[mBEEF] BaPb2SnTe4 [P4/mmm]: electron effective mass m* = 0.15 m0
[LDA] NbIrCu4 [F-43m]: E_f = -0.14 eV per atom
[r2SCAN] CaZrGeO5 [P-1]: static dielectric constant ε0 = 16.0
[PBEsol] Nb2AlC [R-3m]: bulk resistivity at room temperature = 28.6 micro-ohm cm [measured: Nb2AlC (P63/mmc): resistivity = 29 μΩ cm (300 K)]
[PBEsol] ZrTaSi [P4/nmm]: in-plane Drude plasma frequency = 4.740 eV, Drude ħω_p (c-axis component) = 2.815 eV, directionally averaged resistivity–mean free path product = 15.98 10⁻¹⁶ Ω m², ρ0λ within the basal plane = 13.19 10⁻¹⁶ Ω m², product of resistivity and electron mean free path along the c direction = 27.64 10⁻¹⁶ Ω m²
[rVV10] BaOCl [C2/m]: lowest q = 0 optical phonon frequency ν_opt (minus sign if imaginary) = 71.91 cm⁻¹
[PBEsol] Cd7HgSe8 [P3m1]: calculated minimum direct energy gap = 0.174 eV
[PET-MAD-S 1.6 (machine-learned potential)] YAlF6 [Fm-3m]: B0 = 96 GPa
[r2SCAN] cubic sodium antimonide: volume = 25.8 A^3/atom [measured: Na3Sb (P63/mmc): volume = 29.48 Å³/atom (diffraction)]
[HSE06+BSE] AlGaO2Cl2 [Pmm2]: binding energy of the lowest zero-momentum exciton = 0.949 eV, 589 nm refractive index with excitonic contributions included = 1.900
[HSE06] Sr2Rh [Fm-3m] (remark: doubtful: it includes the strain energy of another functional's geometry): E_f = -0.14 eV per atom
[PBEsol] BaSrMgMoO6 [F-43m]: electron effective mass m* = 1.02 m0
[MACE-MPA-0 (machine-learned potential)] Pt8PdAu3 [C2/m]: Hill-averaged shear modulus GH = 45.28 GPa, VRH Young's modulus = 126.3 GPa, largest normal-mode wavenumber at the simulation cell's Brillouin-zone center = 176.4 cm⁻¹, alloy formation enthalpy from the I4/mmm parent compounds Pt2Pd and Pt2Au = -0.664 meV per atom, VRH Poisson's ratio = 0.395, isotropic aggregate VP = 3.676 km s⁻¹
[rVV10] CaPb2BrCl5 [Cm]: E_f = -1.75 eV per atom
[PBEsol] ordered Sr0.75Ca1.25As [C2]: volume = 28.4 A^3/atom
[optPBE-vdW] Ga5PN3Sb [Imm2]: volume = 16.6 A^3/atom